With revPBE, we obtain for WMnO4 in P2/c, #13 (remark: without LO-TO splitting) a maximum zone-center phonon frequency (no LO-TO splitting) of 797 cm-1. Measurements on it find a highest zone-centre phonon of 885 cm⁻¹ (wolframite, 298 K, highest Raman-active mode, Ag; infrared modes not listed, Raman spectroscopy). With revPBE, we obtain for Li2GeO3 in Cmc2_1, #36 (remark: without LO-TO splitting) a maximum zone-center phonon frequency (no LO-TO splitting) of 753 cm-1. Calculations on epsilon-FeSi in P213 with BEEF-vdW (remark: without LO-TO splitting) yield a maximum zone-center phonon frequency (no LO-TO splitting) of 466 cm-1. In the lab, it shows a highest zone-centre phonon of 454 cm⁻¹ (cubic B20, single crystal, 4 K, far-infrared reflectivity). Calculations on monoclinic GaTe with HSE06 hybrid DFT (remark: without LO-TO splitting) yield a maximum zone-center phonon frequency (no LO-TO splitting) of 284 cm-1. Experimentally, it has a highest zone-centre phonon of 283.8 cm⁻¹ (monoclinic, angle-resolved polarized Raman). With PET-OMat, harmonic, on a structure that the potential relaxed and DFT didn't, we obtain for 1T-VSe2 in P-3m1 (remark: without LO-TO splitting) a maximum zone-center phonon frequency (no LO-TO splitting) of 335 cm-1. With HSE06+D3, we obtain for CaWO4 in I41/a (remark: without LO-TO splitting) a maximum zone-center phonon frequency (no LO-TO splitting) of 957 cm-1. In experiments on it, the highest zone-centre phonon is 912 cm⁻¹ (scheelite, quoted from earlier observation). With SCAN, we obtain for rhombohedral Sb2Te3 in R-3m, #166 (remark: without LO-TO splitting) a maximum zone-center phonon frequency (no LO-TO splitting) of 168 cm-1. In experiments on it, the highest zone-centre phonon is 165 cm⁻¹ (rhombohedral, Raman spectroscopy). With DFT-LDA, we obtain for KF in Fm-3m (remark: without LO-TO splitting) a maximum zone-center phonon frequency (no LO-TO splitting) of 210 cm-1. When it is measured, the highest zone-centre phonon is 185.8 cm⁻¹. With DFT (PBEsol), we obtain for orthorhombic Ta3N5 (remark: without LO-TO splitting) a maximum zone-center phonon frequency (no LO-TO splitting) of 884 cm-1. In experiments on Ta3N5 (orthorhombic Ta3N5, Cmcm), the highest zone-centre phonon is 910 cm⁻¹ (film, 300 K, Raman spectroscopy). Calculations on HoPO4 in I41/amd with PBE0 (remark: without LO-TO splitting) yield a maximum zone-center phonon frequency (no LO-TO splitting) of 1077 cm-1. As measured, HoPO4 (I41/amd) has a highest zone-centre phonon of 1055 cm⁻¹ (295 K, micro-Raman). Calculations on α-Ge with DFT (PBEsol) (remark: without LO-TO splitting) yield a maximum zone-center phonon frequency (no LO-TO splitting) of 285 cm-1. Measurements on it find a highest zone-centre phonon of 301 cm⁻¹ (diamond type, Raman scattering). Calculations on cubic Cu3N with rev-vdW-DF2 (remark: without LO-TO splitting) yield a maximum zone-center phonon frequency (no LO-TO splitting) of 645 cm-1. In experiments on Cu3N (cubic anti-ReO3, Pm-3m), the highest zone-centre phonon is 629.1 cm⁻¹ (film, FTIR reflectivity and transmissivity).